Computed values

PBEsol run on SnGe2O6 (C2/c), V substituting for Sn, 1 in 4 finished: net μ_spin per cell = 1 μB, largest local spin magnetic moment μ_spin = 0.692 μB
HSE06@PBE run on rhombohedral Bi2Te2S (R-3m, #166), isolated sheet, 3 ML finished: ionisation energy = 5.1 eV
PBEsol run on SnGe2SeTe2 (Cm) finished: minimum optical phonon frequency ω_min at the Γ point (imaginary modes negative) = 45.64 cm^-1
PBEsol run on monoclinic Ba4Cl3F5 (Pm, #6) finished: average distance from F to its 3 nearest neighbors = 2.665 Å, average distance from Cl to its 3 nearest neighbors = 3.046 Å
PBEsol+D3(BJ) run on MgZnI4 (P2/m), sheet, 2 layers finished: electron effective mass m* = 0.52 m0
PBEsol run on tetragonal Cu3NiRu (I4mm, #107), (110)-oriented surface, 5.3 Å thick film finished: D(E) averaged from about 0.2 eV below to about 0.2 eV above E_F = 1.206 states/eV per atom
PBEsol run on trigonal ZnMg2O3 (P-3m1, #164), point defect Ag_Zn, 1 of 4 replaced finished: lattice constant a = 3.019 Å, c lattice constant = 7.390 Å, mean dopant-site bond length (CN = 6) = 2.248 Å, per-atom volume change ΔV/V_0 = 2.608 %
HSE06@PBE run on SnGeN2 (Ima2), (010) surface, 11.5 Å film finished: CBM depth below vacuum = 3.6 eV
PET-OMAD-S (machine-learned potential) run on ScTaB4 (Pmmm), neutral B vacancy (site 2 of 2), 24-atom cell, from the pure elements finished: E_form = 2.6 eV
PBEsol run on beta-Si3N4 (P63/m, #176), point defect Ga_Si, 1 of 12 replaced (remark: doubtful: it includes the strain energy of another functional's geometry) finished: substitution energy = 3.6 eV
RPBE run on monoclinic ordered Ge0.5Si0.5O2 (P21, #4), (001)-oriented surface, 7.0 Å thick film finished: ionisation energy = 7.9 eV
MACE-MPA-0 (machine-learned potential) run on rhombohedral FeLaO3 (R-3c, #167) finished: volume = 13 Å^3/atom [lab value: FeLaO3 (Pnma): volume = 12.10 Å³/atom (50 K, diffraction)]
PBE run on rock-salt YN (Fm-3m, #225), (001)-oriented surface, 7.4 Å thick film finished: CBM depth below vacuum = 2.8 eV
PBE+D3 run on Mg2CdZnO4 (P3m1), (11-20) surface, 6.6 Å film finished: calculated band-gap energy = 1.8 eV
vdW-DF-cx run on TiGeSi, film, in (001) orientation,, thickness: approx. 9 Å, indexing: ordered cell finished: D(E) averaged from about 0.2 eV below to about 0.2 eV above E_F = 0.800 states/eV per atom
PBEsol run on monoclinic SrSiN2 (P21/c, #14), neutral point defect V_N (3-fold site), 32-atom supercell, referenced to the pure elements finished: E_form = 4.4 eV
r2SCAN run on zinc-blende MgSe (F-43m, #216), neutral point defect Se_i, 32-atom host supercell finished: calculated largest gap near E_F = 2.684 eV, calculated electronic gap between occupied and empty levels = 2.684 eV [lab value: undoped MgSe (zinc blende, F-43m): band gap = 4.05 eV (300 K)]
PBEsol run on rhombohedral VInC2 (R3m, #160), (11-20)-oriented surface, 10.2 Å thick film finished: CBM depth below vacuum = 3.9 eV
PBE0@PBE run on MgZnSe2 (P3m1), (11-20) surface, 8.2 Å film finished: ionisation energy = 7.1 eV
MACE-MPA-0 (machine-learned potential) run on orthorhombic PbZrSi3Ge5 (Imm2, #44) finished: volume = 25 Å^3/atom
r2SCAN+rVV10 run on monoclinic TaHfS2Te2 (P2/m, #10), isolated sheet, 2 ML finished: WF = 4.7 eV
revPBE run on Ni, (111)-oriented surface, 9.9 Å thick film finished: D(E) averaged from about 0.2 eV below to about 0.2 eV above E_F = 1.594 states/eV per atom, spin polarisation in the vicinity of the Fermi level = -79.67 %, largest local spin magnetic moment μ_spin = 0.721 μB
PW91 run on monoclinic Al6NbTi (C2/m, #12), point defect In_Al (next to 8 Al, 1 Nb and 3 Ti), 1 of 18 replaced finished: D(E) averaged from about 0.4 eV below to about 0.4 eV above E_F = 0.328 states/eV per atom
PBE run on orthorhombic Cd3SeTe2 (Imm2, #44), (010)-oriented surface, 6.9 Å thick film finished: nearest-neighbor distance averaged over all atoms = 2.718 Å, slab thickness between the outermost nuclei = 4.935 Å, smallest interatomic separation = 2.654 Å
PBE run on monoclinic Ti6CN5 (P2/m, #10), point defect Cr_Ti (site 2 of 4), 1 of 12 replaced finished: D(E) averaged from about 0.4 eV below to about 0.4 eV above E_F = 0.408 states/eV per atom, spin polarisation in the vicinity of the Fermi level = 0.08 %, net μ_spin per cell = 1.532 μB, largest local spin magnetic moment μ_spin = 1.822 μB
PBE run on trigonal ordered CuIn0.5Al0.5Se2 (P-3m1, #164), neutral point defect V_Al, 32-atom host supercell finished: average outward relaxation of the first-neighbor shell around the defect = 0.132 Å, maximum atomic displacement in the host lattice = 0.723 Å
PBEsol run on TiTaAl4 (Amm2), (010) surface, 7.8 Å film finished: WF = 4.4 eV
PET-MAD-S 1.6 (machine-learned potential) run on monoclinic ordered YSc0.5In1.5N3 (Pm, #6) finished: formation energy = -1.0 eV/atom
PBEsol run on tetragonal Zr2HfN3 (I4/mmm, #139), (001)-oriented surface, 13.8 Å thick film finished: D(E) averaged from about 0.2 eV below to about 0.2 eV above E_F = 0.321 states/eV per atom
SCAN run on wurtzite CdTe (P63mc, #186), (11-20)-oriented surface, 9.2 Å thick film finished: calculated band-gap energy = 1.9 eV [lab value: CdTe (P63mc): band gap = 1.47 eV (film, UV-Vis absorption)]
LDA run on GaRbF4, film, in (100) orientation,, film thickness ~7 Å, plane indexed on the ordered lattice, Br replacing the outermost F atoms finished: ionisation energy = 7.2 eV
LDA run on rutile VO2 (P42/mnm, #136), (100)-oriented surface, 6.9 Å thick film (remark: doubtful: it includes the strain energy of another functional's geometry) finished: γ_surf = 1.1 J/m²